| Compound | Symmetry | Case | measured | Method | Remark | Result |
|---|---|---|---|---|---|---|
| rock-salt NaI | - | - | band gap 5.9 eV (at an uncertain temperature) | LDA | - | computed electronic band gap 3.62 eV |
| TiSnS4 | - | sheet | - | PBE | - | IP 6.42 eV |
| IrCu₂Al₃ | Fmm2 | - | - | r2SCAN | - | volume 13.7 Å^3/atom |
| ordered AlAs₀.₅Sb₀.₅ | R3m | under biaxial strain of +0.8% in the (0001) plane | - | PET-OMat-S+D3(BJ) (machine-learned potential) | - | wavenumber of the lowest-lying optical phonon at the Brillouin zone centre (negative if imaginary) 54.50 cm^-1 |
| Ti₄In₂CO | P-3m1 | - | - | PBEsol | - | volume 14.3 Å^3/atom |
| LuNbO4 | P21 | - | - | PBEsol | - | Lu-site bond length averaged over the 6 nearest neighbours 2.227 Å |
| Na2Ni3SbO8 | R-3m | - | - | CHGNet 0.3.0 (machine-learned potential) | - | wavenumber of the lowest-lying optical phonon at the Brillouin zone centre (negative if imaginary) -205.4 cm^-1 |
| Sn2HfTiO6 | I4mm | - | - | PBEsol | - | direction-averaged hole mass mh (harmonic mean) 0.465 m0 |
| NbMo | Cmmm | under 16 GPa pressure | - | PBEsol | - | wavenumber of the lowest-lying optical phonon at the Brillouin zone centre (negative if imaginary) 206.8 cm^-1 |
| ZrCo6Ge3Si3 | P-6m2 | +1.6% uniaxial strain along [1-100] | - | PBEsol | - | DOS within ~0.4 eV of EF 0.697 states/eV per atom; E_strain 2.768 meV/atom; uniaxial stress (tension positive) 4.647 GPa |
| defect chalcopyrite ZnAl₂Se₄ | - | under uniaxial strain of -3% in the [001] direction | unstrained ZnAl2Se4 (chalcopyrite type, I-4): density 4.37 g/cm³; unstrained ZnAl2Se4 (defect chalcopyrite, I-4): a = 5.503, c = 10.9 Å (298 K) | PBE | - | unit-cell parameter a 5.689 Å; c-axis length 10.65 Å; density 4.192 g/cm³; average nearest-neighbor distance ⟨dNN⟩ 2.428 Å; shortest Al–neighbor distance in the first coordination shell 2.415 Å; maximum first-shell bond length around aluminum 2.425 Å |
| MnNbS₄ | Amm2 | under biaxial strain of +1.6% in the (100) plane | - | PBE | - | net magnetic moment μ 0.00 μB/atom |
| ZnSiPSb | I2₁2₁2₁ | - | - | PBEsol | - | enthalpy of formation -0.07 eV per atom |
| Ir₂PtPdSi₄ | Pm | - | - | PET-MAD-S 1.6 (machine-learned potential) | - | enthalpy of formation -0.72 eV per atom |
| ordered CdIn₀.₅Al₁.₅O₄ | Cm | (001) plane strained biaxially by +4.5%, remaining dimensions unchanged | - | PBE | doubtful | direction-averaged hole mass mh (harmonic mean) 2.519 m0 |
| SnSi7 | P21/m | -1.6% uniaxial strain along [001] | - | LDA | - | DOS within ~0.4 eV of EF 0.118 states/eV per atom; E_strain 2.240 meV/atom; uniaxial stress (tension positive) -2.228 GPa |
| MoSiC₂ | P3m1 | under biaxial strain of +0.75% in the (0001) plane | - | PBE | - | DOS within ~0.2 eV of EF 0.452 states/eV per atom; E_strain 1.497 meV/atom; mean in-plane stress σ∥ (positive = tensile) 2.806 GPa |
| MoVS₄ | - | 2D slab | - | revPBE | - | work function Φ 5.83 eV |
| ordered MgS₀.₅Se₀.₅ | P3m1 | - | - | PBEsol | doubtful: it includes the strain energy of another functional's geometry | enthalpy of formation -1.31 eV per atom |
| ordered CdSe₀.₅Te₀.₅ | P-4m2 | under biaxial strain of -1.6% in the (001) plane | - | PBEsol | - | computed electronic band gap 0.36 eV |
| rhombohedral BiFeO₃ | - | under biaxial strain of +1.5% in the (0001) plane | unstrained BiFeO3 (R3c): ordered moment 3.8 μB (for Fe, approximate) | PBEsol | - | highest spin magnetic moment among all atomic sites 3.631 Bohr magnetons; E_strain 4.821 meV/atom; mean in-plane stress σ∥ (positive = tensile) 4.463 GPa |
| cubic perovskite CaFeO₃ | Pm-3m | - | CaFeO3 (Pnma): ordered moment 3.5 μB (for Fe, the larger of two Fe moments, in a spiral model, at 15 K, by neutron diffraction, on a powder) | PW91 | - | DOS within ~0.2 eV of EF 0.208 states/eV per atom; spin polarisation in the vicinity of the Fermi level -29.67 %; highest spin magnetic moment among all atomic sites 2.800 Bohr magnetons |
| CsSnIBr₂ perovskite | P4/mmm | under uniaxial strain of -2% in the [110] direction | - | r2SCAN | - | volume 42.5 Å^3/atom |
| TlAgSe | P4/mmm | at 15 GPa | - | PW91 | - | DOS within ~0.2 eV of EF 0.370 states/eV per atom |